{"formula": "sodium zirconium chloride (Na2ZrCl6)", "sg": "R-3", "case": "two-dimensional crystal, 1 ML", "xc": "evGW0@r2SCAN", "calculated E_gap [eV]": 8.30}
{"formula": "Zn2SnS4", "sg": "P-42m", "xc": "HSEsol", "calculated E_gap [eV]": 2.29}
{"formula": "yttrium iridium phosphide (YIr2P2)", "case": "(100)-oriented slab, film thickness ~8 Å, plane indexed on the ordered lattice, Pt replacing the outermost Ir atoms", "xc": "HISS", "calculated E_gap [eV]": 0.00}
{"formula": "ZrNi5Al4 intermetallic", "sg": "P4/mmm", "case": "(110) surface plane, 4.1 Å thin film", "xc": "HISS", "calculated E_gap [eV]": 0.00}
{"formula": "Rh7Co2", "sg": "P-31m", "case": "(10-10) surface, 7.9 Å film", "xc": "HSE06", "remark": "not the ground state", "calculated E_gap [eV]": 0.00}
{"formula": "η-AuSn4", "sg": "Ccce", "xc": "HSE06", "calculated E_gap [eV]": 0.00}
{"formula": "Mg3PtPd intermetallic", "case": "(001)-oriented slab, ~9 Å thick ({110} of the parent tetragonal lattice), outermost Mg replaced by Li", "xc": "HSE12s", "calculated E_gap [eV]": 0.00}
{"formula": "RhPt3 intermetallic", "sg": "R-3m", "case": "(11-20) surface plane, 4.1 Å thin film", "xc": "r2SCAN+SOC", "calculated E_gap [eV]": 0.00}
{"formula": "scandium selenide (Sc2Se3)", "sg": "R-3m", "case": "two-dimensional crystal, 3-layer-thick film", "xc": "HSE06+D3", "calculated E_gap [eV]": 2.23, "experiment": "bulk Sc2Se3 (Fddd): band gap = 2.13 eV"}
{"formula": "(001) VOF surface", "sg": "P4_12_12", "case": "9.1 Å thin film", "xc": "HSE06", "calculated E_gap [eV]": 2.16}
{"formula": "Li2PtAl intermetallic", "sg": "F-43m", "case": "(110) surface plane, 10.6 Å thin film", "xc": "HSE06", "calculated E_gap [eV]": 0.00}
{"formula": "ytterbium platinum germanide (YbPtGe)", "sg": "Pnma", "xc": "r2SCAN+D3(BJ)-ATM", "calculated E_gap [eV]": 0.00, "experiment": "band gap = 0 eV (a metal, no gap)"}
{"formula": "Hf2FeIn intermetallic", "sg": "P4/mmm", "case": "(110) surface plane, 6.4 Å thin film", "xc": "r2SCAN", "calculated E_gap [eV]": 0.00}
{"formula": "MgLa2SnO6", "sg": "R-3", "case": "(11-20) surface, 8.5 Å film", "xc": "HSE06", "calculated E_gap [eV]": 4.30}
{"formula": "(101) δ′-Ti2N surface", "sg": "I4_1/amd", "case": "14.9 Å thin film", "xc": "LDA", "calculated E_gap [eV]": 0.00}
{"formula": "calcium yttrium oxide (CaYO4)", "sg": "Cm", "xc": "HSE06", "calculated E_gap [eV]": 0.00}
{"formula": "Y4CTe2", "sg": "C2/m", "xc": "r2SCAN+SOC", "calculated E_gap [eV]": 0.00}
{"formula": "(110) La4CSe3 surface", "sg": "P2/c", "case": "10.7 Å thin film", "xc": "r2SCAN", "calculated E_gap [eV]": 0.00}
{"formula": "cadmium oxide (CdO)", "sg": "P6_3/mmc", "case": "(0001) surface plane, 9.5 Å thin film", "xc": "r2SCAN+D4+SOC", "calculated E_gap [eV]": 0.71, "experiment": "bulk CdO (Fm-3m): optical gap = 2.3 eV"}
{"formula": "(11-20) AlBN2 surface", "sg": "R3m", "case": "5.7 Å thin film", "xc": "HSE06", "calculated E_gap [eV]": 3.92}
{"formula": "Y5Sn3", "sg": "I4/mcm", "case": "(101) surface, 10.8 Å film", "xc": "HSE06", "calculated E_gap [eV]": 0.00}
{"formula": "Zr2WVC4", "case": "(11-20) film, about 8 Å thick", "xc": "optB88-vdW", "calculated E_gap [eV]": 0.00}
{"formula": "(100) RuSbAs surface", "sg": "P2_1/c", "case": "10.8 Å thin film", "xc": "HSE06", "calculated E_gap [eV]": 0.00}
{"formula": "BaAu2ZnIn intermetallic", "sg": "I-4m2", "case": "(100) surface plane, 4.5 Å thin film", "xc": "r2SCAN", "calculated E_gap [eV]": 0.00}